Computed values

GaBrI₂ [#8] | PET-OMAD-S+D3(BJ) (machine-learned potential) | wavenumber of the lowest-lying optical phonon at the Brillouin zone centre (negative if imaginary) 34.34 1/cm
WAl [Fd-3m] | DFT (PBEsol) | average volume per atom 14.9 Å^3/atom
NbVRh₄Sn₂ [#65] | PET-OMat-S (machine-learned potential) (remark: not the ground state) | enthalpy of formation -0.42 eV atom⁻¹
TaCuAl [#129] | PET-OMat-S (machine-learned potential) (remark: without LO-TO splitting) | maximum zone-center phonon frequency (no LO-TO splitting) 277 1/cm
RbBeCl₃ [#36] | hybrid DFT (HSE06) | theoretical smallest valence-to-conduction band gap at the same k-point 6.816 eV
Be₂Zn₄S₂Te₃Se [#5] | DFT (PBEsol) | electron effective mass 0.17 m_e
KRhSe₂ [#166] | MACE-MPA-0 (machine-learned potential) | average volume per atom 23.7 Å^3/atom
FeNi₄ [#71], (100) plane strained biaxially by +1.5% | hybrid DFT (HSE06) | average volume per atom 11.5 Å^3/atom
delafossite silver aluminate [#166] | PET-OMAD-S (machine-learned potential) | G_VRH 63.45 GPa | Young's modulus E in the Hill approximation 168.7 GPa | second-order elastic constant C11 296.0 GPa | second-order elastic constant C12 82.74 GPa | second-order elastic constant C13 68.59 GPa | second-order elastic constant C33 480.6 GPa
BaZnO₂ (barium zincate) [#63], (010) plane strained biaxially by -1% | DFT (r2SCAN) | average volume per atom 15.3 Å^3/atom; vs lab value: unstrained BaZnO2 (P3121): volume = 17.00 Å³/atom (diffraction)
MgSn₂S₂Se [#71] | SevenNet-l3i5 (machine-learned potential) (remark: without LO-TO splitting) | maximum zone-center phonon frequency (no LO-TO splitting) 197 1/cm
Mg3Pd4Al2 [P-3m1] | PET-MAD-S 1.6 (machine-learned potential) (remark: without LO-TO splitting) | maximum zone-center phonon frequency (no LO-TO splitting) 325 1/cm
TiMoZnAl [#47] | SevenNet-0 (machine-learned potential) | wavenumber of the lowest-lying optical phonon at the Brillouin zone centre (negative if imaginary) 99.10 1/cm
Sr₃CaAu₂Sb₂ [#115] | PET-OMAD-S (machine-learned potential) | enthalpy of formation -0.90 eV atom⁻¹
Sr₂CdS₃ [#71] | DFT (r2SCAN) | enthalpy of formation -1.86 eV atom⁻¹
TiVC [Cmmm] | DFT (r2SCAN) | density of states N(E) averaged over approximately EF ± 0.2 eV 0.533 states/eV per atom | directionally averaged bare plasma frequency 3.747 eV | orientation-averaged ρλ product 12.76 10⁻¹⁶ Ω m²
SrCaPt₃Zn [#160], at 15 GPa | DFT (r2SCAN) | wavenumber of the lowest-lying optical phonon at the Brillouin zone centre (negative if imaginary) 81.01 1/cm
Tl₂Na₂TiTe₄ [#21] | hybrid DFT (HSE06) | theoretical smallest valence-to-conduction band gap at the same k-point 2.233 eV
TiNbC [#166] | DFT (r2SCAN) | lattice constant a 3.112 angstrom | lattice constant c 29.41 angstrom | crystal density 6.170 g/cm³ | average distance from each atom to its closest neighbor 2.130 angstrom
Sr₄ZnIn [#123] | MACE-MPA-0 (machine-learned potential) | wavenumber of the lowest-lying optical phonon at the Brillouin zone centre (negative if imaginary) 34.86 1/cm
Ca₂FeCo₃Si₂P₂ [#5], (001) plane strained biaxially by -1.2% | DFT (r2SCAN) (remark: without LO-TO splitting) | maximum zone-center phonon frequency (no LO-TO splitting) 422 1/cm
FeNiAs [#189] | hybrid DFT (HSE06) (remark: not the ground state) | total magnetic moment per atom 1.00 Bohr magnetons per atom
FeGe₂ (iron digermanide) [#136] | DFT (PBEsol) | second-order elastic constant C44 73.57 GPa | ν (Hill average) 0.289
W₂Ru₅Cu [#38] | PET-OMAD-S (machine-learned potential) | B0 296 GPa